The point defect Li(Au) (9-fold site) in Au3BaSi (space group I4mm, #107) (1 out of 15) was studied in r2SCAN+SOC, where its mean density of states in a window of roughly ±0.4 eV centred on EF equals 0.372 states/eV per atom. ordered Mg0.25Zn0.75O (space group Cmmm, #65) was studied in GW (G₀W₀@r2SCAN), where its calculated largest gap near EF equals 3.438 eV and its calculated energy of the lowest unoccupied state relative to the highest occupied state equals 3.438 eV. When Mg0.25Zn0.75O (alloy, P63mc) is measured, the band gap is 3.83 eV (film, optical absorption). Within SevenNet-0 (machine-learned potential), Cd3Mg3SSe5 (space group Cm, #8) is found to have a bulk modulus K of 46 GPa. BiF6Mo (space group R-3, #148) was studied in r2SCAN, where its net magnetization equals 0.38 Bohr magnetons per atom. Within PBEsol, the point defect v(C)^{0} (site 2 of 2) in C3Ta2Zr (space group Immm, #71) (30-site supercell, all Δμ = 0 relative to the elemental phases) is found to have a defect formation energy of 0.73 eV. Within HISS, the (010) surface of V3C (space group Pnma) (16.4 Å film) is found to have a calculated energy gap of 0.00 eV. The point defect v(Zn)^{0} (site 5 of 6) in Ni2ScZn10 (space group P-1, #2) (26-site supercell) was studied in r2SCAN, where its average outward displacement of the defect's nearest neighbors equals -0.025 Å and its greatest distance moved by any host atom equals 0.266 Å. Within SOGGA, a (11-20) surface slab of La2PdPt (approximately 8 Å thick, {110} in cubic notation) is found to have a mean density of states in a window of roughly ±0.2 eV centred on EF of 0.685 states/eV per atom. Ca3Ge4InLaSn (space group Pm, #6) was studied in BEEF-vdW, where its V/N equals 25.8 Å³ per atom. Pb4MgSe4S (space group I4) was studied in PBEsol, where its V/N equals 26.6 Å³ per atom. BiHfZr (space group I4mm, #107) was studied in HSE06, where its calculated energy gap equals 0.00 eV. The (110) surface of Fe4Co3PtNi2 (space group P4mm) (6.0 Å film) was studied in PBEsol, where its workfunction equals 5.04 eV. Within PBEsol, Al7NiTi4 (001) (space group Immm, #71) (6.0 Å thick) is found to have a surface energy σ of 1.89 J/m2. Within r2SCAN+D4, Na5InO4 (space group Pmmn) is found to have a V/N of 15.1 Å³ per atom. Within HSE06, CoNbTa (110) (space group Fmmm, #69) (8.5 Å thick) (remark: doubtful: it includes the strain energy of another functional's geometry) is found to have a surface energy σ of 2.93 J/m2. Within r2SCAN, Ca3Pd4Zr (110) (space group P4/mmm, #123) (12.0 Å thick) is found to have a mean NN distance of 2.852 Å, a geometric slab thickness excluding atomic radii of 10.26 Å and a shortest interatomic distance of 2.657 Å. Al6As2P3Sb (space group Cm, #8) was studied in r2SCAN, where its unit-cell edge length a equals 13.28 Å, its unit-cell edge length b equals 4.001 Å and its lattice parameter c equals 11.32 Å. C5Ta4Ti (space group Immm, #71) was studied in N12 (remark: doubtful: it includes the strain energy of another functional's geometry), where its E_f equals -0.73 eV/atom. Within r2SCAN, ZrO2 (space group P42/nmc) (remark: doubtful: two programs disagree under PBEsol) is found to have a unit-cell edge length a of 3.603 Å, a lattice parameter c of 5.226 Å and a mean NN distance of 2.077 Å. Experimentally, it has a = 5.11 Å (tetragonal, face-centred fluorite-type cell). Within r2SCAN, Ag substituting for Ir (site 1 of 2) in RuIr2Co (space group I-4m2) (1 in 16) (remark: doubtful: it includes the strain energy of another functional's geometry) is found to have a substitutional energy of 0.53 eV. Within PET-OMat-S (machine-learned potential), a neutral Zr vacancy in Zr2S (space group P63/mmc) (24-atom cell, S-rich) is found to have a defect formation energy of 1.06 eV. Within PBEsol, Br6Cs2Mn (space group Fm-3m, #225) is found to have a net magnetization of 0.33 Bohr magnetons per atom. The point defect Ge(Au) in AuCu I (with 6.25% germanium) was studied in r2SCAN, where its mean density of states in a window of roughly ±0.4 eV centred on EF equals 0.283 states/eV per atom. Within HSE06, CuF6NaTi (space group P312, #149) (remark: doubtful: two programs disagree under PBEsol) is found to have an extinction coefficient at 193 nm of 0.020.